Simulation summary

Calculations on AuAs (space group I4/mmm) with vdW-DF3-opt2 yield an average volume per atom of 20 A^3/atom.
With r2SCAN, we obtain for Sn₂Sb₂Te₅ (space group Cm) an average volume per atom of 34 A^3/atom.
With LDA, we obtain for LaPtC₂ (space group Amm2) (remark: doubtful: it includes the strain energy of another functional's geometry) an enthalpy of formation of -0.3 eV/atom.
With r2SCAN, we obtain for Cs2Te5 (space group C2/m) (on the lattice of Rb2Te5) an average distance from each atom to its closest neighbor of 3.096 Å and an average of the 10 shortest interatomic distances from the Cs site of 3.919 Å.
Calculations on elpasolite Rb₂KGaF₆ with SevenNet-l3i5 (machine-learned potential) yield an average volume per atom of 18 A^3/atom.
Calculations on BeCd2ZnS4 (space group R3m) with PBEsol yield an orientationally averaged effective hole mass (harmonic average) of 0.434 m0, a polycrystalline shear modulus in the Voigt-Reuss-Hill approximation of 23.85 GPa, a Hill Young's modulus EH of 64.19 GPa, an elastic constant C11 of 96.92 GPa and an elastic constant C12 of 48.36 GPa.
Calculations on ordered CuIn₀.₅Ga₀.₅Te₂ (space group I4̄2m) with r2SCAN yield an enthalpy of formation of -0.4 eV/atom.
In experiments on unstrained LaTaO4 (Cmc21), the volume is 13.61 Å³/atom (diffraction). Calculations on orthorhombic lanthanum tantalate (ε_biax = -1.5% in the (100) plane) with PBEsol yield an average volume per atom of 13 A^3/atom.
With PBEsol, we obtain for La₂TaVO₈ (space group I4̄m2) (remark: doubtful) an orientationally averaged effective hole mass (harmonic average) of 1.656 m0.
Calculations on Rb3K3Te2F2 (space group Fmmm) with PBEsol yield an electron effective mass of 0.26 m0.
With HSE06, we obtain for LaAgSi (space group I4₁md) (ε_biax = -1.2% in the (001) plane) a computed band-gap energy of 0.0 eV.
With r2SCAN+D3(BJ), we obtain for Bi₂S₂Se (space group R3m) an orientationally averaged effective hole mass (harmonic average) of 0.475 m0.
With HSE06, we obtain for Ta₂Nb₃CN₄ (space group P6̄m2) an electronic DOS in a window of about ±0.2 eV centered on the Fermi energy of 0.203 states/eV per atom.
Calculations on Cr₃B₄ (space group Immm) with PBEsol yield a lowest optical-branch frequency at the BZ center (negative for an imaginary mode) of 190.8 cm^-1.
With rev-vdW-DF2, we obtain for NaHSe (space group I4mm) a computed direct gap Eg,dir of 1.864 eV.
Calculations on NiAs-type scandium monotelluride (space group P6₃/mmc) with r2SCAN yield an electronic DOS in a window of about ±0.2 eV centered on the Fermi energy of 0.716 states/eV per atom, a mean magnitude of the group velocity on the Fermi surface of 3.597 10⁵ m/s, an intraband plasma frequency ωp (isotropic average) of 3.107 eV, an intraband plasma energy for polarisation parallel to the basal plane of 2.600 eV, an intraband plasma energy for polarisation parallel to the c axis of 3.928 eV and a ⟨ρλ⟩ (orientational average) of 20.22 10⁻¹⁶ Ω m².